How well do first-principles methods describe Th7Rh3 (P63mc)?

Band gap
- measured: 0 eV (D10_2, a metal, no gap)
- calculated, DFT (r2SCAN): 0.00 eV

Volume
- measured: 27.40 Å³/atom (diffraction)
- calculated, DFT-PBEsol: 26.13 Å³/atom
- calculated, revTPSS: 26.57 Å³/atom
- calculated, RPBE: 28.05 Å³/atom
- calculated, PBE0: 27.24 Å³/atom
- calculated, vdW-DF3-opt2: 26.85 Å³/atom
- calculated, SCAN: 26.62 Å³/atom
- calculated, hybrid DFT (HSE06): 27.23 Å³/atom
- calculated, PET-OMATPES (a learned potential that was trained on r2SCAN), at its own relaxed structure and not DFT's: 27.35 Å³/atom
- calculated, rev-vdW-DF2: 26.96 Å³/atom
- calculated, DFT (r2SCAN): 27.29 Å³/atom
- calculated, DFT (LDA): 25.57 Å³/atom
- calculated, OFR2: 26.52 Å³/atom
- calculated, r2SCAN0: 27.29 Å³/atom
- calculated, DFT-PBE: 27.43 Å³/atom

Formation energy
- measured: -757.3 kJ/mol, or -0.7849 eV/atom (formation enthalpy, hexagonal, 298 K)
- calculated, DFT-PBE: -0.576 eV/atom
- calculated, rev-vdW-DF2: -0.571 eV/atom
- calculated, optB88-vdW: -0.605 eV/atom
- calculated, LAK: -0.636 eV/atom
- calculated, DFT (r2SCAN): -0.608 eV/atom
- calculated, BEEF-vdW, with its ensemble's spread: -0.579 eV/atom
- calculated, DFT-PBEsol: -0.541 eV/atom
- calculated, vdW-DF2: -0.652 eV/atom
- calculated, DFT (LDA): -0.542 eV/atom
- calculated, AM05: -0.526 eV/atom
- calculated, PBE0: -0.736 eV/atom
- calculated, r2SCAN+rVV10, corrected for spin-orbit coupling: -0.602 eV/atom
- calculated, hybrid DFT (HSE06): -0.705 eV/atom
- calculated, r2SCAN+rVV10: -0.588 eV/atom

Lattice constant c
- measured: 6.287 Å (D102)
- measured: 6.29 Å (D10_2)
- measured: 6.293 Å (diffraction)
- calculated, hybrid DFT (HSE06): 6.298 Å
- calculated, DFT-PBEsol: 6.189 Å
- calculated, vdW-DF-cx: 6.205 Å
- calculated, r2SCAN0: 6.326 Å
- calculated, rev-vdW-DF2: 6.252 Å
- calculated, PBE0: 6.317 Å
- calculated, LAK: 6.482 Å
- calculated, DFT (LDA): 6.139 Å
- calculated, MS2: 6.186 Å
- calculated, HSE06+D3: 6.169 Å
- calculated, DFT (r2SCAN): 6.302 Å
- calculated, DFT-PBE: 6.298 Å
- calculated, revTPSS: 6.213 Å
- calculated, r2SCAN-L: 6.323 Å

Lattice constant a
- measured: 10.031 Å (D102)
- measured: 10.02 Å (D10_2)
- calculated, PBE0: 9.979 Å
- calculated, DFT-PBEsol: 9.875 Å
- calculated, AM05: 9.881 Å
- calculated, LAK: 10.17 Å
- calculated, DFT-PBE: 10.03 Å
- calculated, RPBE: 10.1 Å
- calculated, hybrid DFT (HSE06): 9.988 Å
- calculated, DFT (LDA): 9.807 Å
- calculated, BLYP: 10.24 Å
- calculated, rVV10: 10.17 Å
- calculated, r2SCAN0: 9.981 Å
- calculated, r2SCAN+rVV10: 9.945 Å
- calculated, vdW-DF3-opt2: 9.967 Å
- calculated, DFT (r2SCAN): 9.999 Å

Density
- measured: 11.71 g/cm³ (D10_2, X-ray diffraction)
- calculated, DFT (r2SCAN): 11.76 g/cm³